With HSEsol, we obtain for CuMg7Hg23BS32 (Cm) a theoretical energy band gap of 1.0 eV.
Calculations on CsSnF3 (cesium tin fluoride) (R3m) with DFT (r2SCAN) yield a theoretical energy band gap of 3.7 eV.
With DD-r2SCANH with spin-orbit coupling, we obtain for CdSeS (P213) a theoretical energy band gap of 2.0 eV.
With hybrid DFT (HSE06), we obtain for Na2MgSiTe4 (I-4) a theoretical energy band gap of 2.3 eV.
Calculations on MgCoIr (Cmcm) with DFT (r2SCAN) yield a theoretical energy band gap of 0.0 eV.
With hybrid DFT (HSE06), we obtain for KSrCaYTe4 (R3m) a theoretical energy band gap of 0.8 eV.
With hybrid DFT (HSE06), we obtain for CsGdF4 (P21/m) a theoretical energy band gap of 8.6 eV.
With HSEsol, we obtain for ScNbN2 (P63/mmc) a theoretical energy band gap of 0.3 eV.
With hybrid DFT (HSE06), we obtain for diaspore (aluminium oxyhydroxide) a theoretical energy band gap of 7.7 eV.
With hybrid DFT (HSE06), we obtain for KMgAs (P4/nmm) a theoretical energy band gap of 2.0 eV.
Calculations on NaCuCdSiSe4 (I-4) with r2SCAN+rVV10 yield a theoretical energy band gap of 1.3 eV.
Calculations on Na2Ga(SO4)F3 (Pbcn) with hybrid DFT (HSE06) yield a theoretical energy band gap of 6.9 eV.
Calculations on BHS (R3m) with hybrid DFT (HSE06) yield a theoretical energy band gap of 4.9 eV.
With hybrid DFT (HSE06), we obtain for Tl3Ta3O10 (I41/amd) a theoretical energy band gap of 1.0 eV.
Calculations on Na2BiSbO6 (R3) with hybrid DFT (HSE06) yield a theoretical energy band gap of 3.2 eV.
With DFT (r2SCAN), we obtain for Dy2O3 (dysprosia) (Pbcn) (remark: 4f levels left out) a theoretical energy band gap of 4.9 eV. Measurements on Dy2O3 (Ia-3) find a band gap of 5.0 eV.
Calculations on Mg7MnScGa8Al7O32 (P1) with hybrid DFT (HSE06) yield a theoretical energy band gap of 3.6 eV.
Calculations on MgSb2O6 (P321) with hybrid DFT (HSE06) yield a theoretical energy band gap of 4.0 eV. As measured, MgSb2O6 (P42/mnm) has an optical gap of 4.3 eV (powder, optical).
Calculations on TaVC2 (R-3m) with DFT (r2SCAN) yield a theoretical energy band gap of 0.0 eV.
With an optimally tuned hybrid with spin-orbit coupling, we obtain for BaAg2SiSe4 (I222) a theoretical energy band gap of 1.7 eV. In experiments on BaAg2SiSe4 (tetragonal, I-42m), the band gap is 1.83 eV.
With r2SCAN+rVV10, we obtain for Li4Ca3Ge2N6 (C2/m) a theoretical energy band gap of 3.2 eV.
Calculations on ZnBeTe2 (Pna21) with hybrid DFT (HSE06) yield a theoretical energy band gap of 2.8 eV.
With hybrid DFT (HSE06), we obtain for ordered BSe0.5S0.5 (R3m) a theoretical energy band gap of 3.5 eV.
With hybrid DFT (HSE06), we obtain for B23C18N23 (P-6m2) a theoretical energy band gap of 0.0 eV.